Calculated properties

Sr3Al3Si2TaO14 in P321, neutral O interstitial, 46-atom cell
functional: GGA-PBEsol
theoretical largest energy gap near the Fermi level: 4.291 eV
theoretical energy separation between the highest filled and lowest empty states: 4.291 eV

Na2PtC2 in P-3m1, No. 164, neutral vacant sodium site, supercell of 30 atoms
functional: r²SCAN
theoretical largest energy gap near the Fermi level: 0.500 eV
theoretical energy separation between the highest filled and lowest empty states: 0.000 eV

LiCdPO4 in C2, No. 5, thallium on the cadmium site, +1.6% (110) epitaxial strain, dopant fraction 1/5
functional: r²SCAN
theoretical largest energy gap near the Fermi level: 2.105 eV
theoretical energy separation between the highest filled and lowest empty states: 0.531 eV

TiO2 in Pnma, No. 62
functional: r²SCAN+rVV10
theoretical largest energy gap near the Fermi level: 3.360 eV
theoretical energy separation between the highest filled and lowest empty states: 3.360 eV
measured: TiO2 (I41/amd): band gap = 3.4 eV

AlTaO4 in I41md, No. 109, niobium on the tantalum site, substituted fraction x = 1/6
functional: HSE06@PBE
theoretical largest energy gap near the Fermi level: 4.489 eV
theoretical energy separation between the highest filled and lowest empty states: 4.489 eV

InAl2GaAs3Sb in P1, No. 1
functional: r²SCAN
theoretical largest energy gap near the Fermi level: 0.809 eV
theoretical energy separation between the highest filled and lowest empty states: 0.809 eV

WSSe in Pm, No. 6, neutral vacant sulfur site (site 4 of 4), supercell of 24 atoms
functional: optB88-vdW
theoretical largest energy gap near the Fermi level: 0.514 eV
theoretical energy separation between the highest filled and lowest empty states: 0.514 eV
measured: WSSe (P3m1): optical gap = 1.84 eV (film, 1 layer, photoluminescence band centre)

ScIn2AlN4 in C2/m, neutral Al-on-In antisite, 32-atom cell
functional: GGA-PBEsol
theoretical largest energy gap near the Fermi level: 1.601 eV
theoretical energy separation between the highest filled and lowest empty states: 1.601 eV

Ga5Al3N8 in Cm
functional: HSE06@PBE
theoretical largest energy gap near the Fermi level: 4.023 eV
theoretical energy separation between the highest filled and lowest empty states: 4.023 eV

SnSiO4 in P2, neutral O vacancy (site 4 of 6), 36-atom cell
functional: HSE06@PBE
theoretical largest energy gap near the Fermi level: 4.400 eV
theoretical energy separation between the highest filled and lowest empty states: 4.400 eV

Hg6Si2O7 in C2/m, No. 12, germanium on the silicon site, substituted fraction x = 1/4
functional: HSE06@PBE
theoretical largest energy gap near the Fermi level: 2.141 eV
theoretical energy separation between the highest filled and lowest empty states: 2.141 eV

InGaAl2O6 in R3, No. 146
functional: HSE06@PBE
theoretical largest energy gap near the Fermi level: 4.486 eV
theoretical energy separation between the highest filled and lowest empty states: 4.486 eV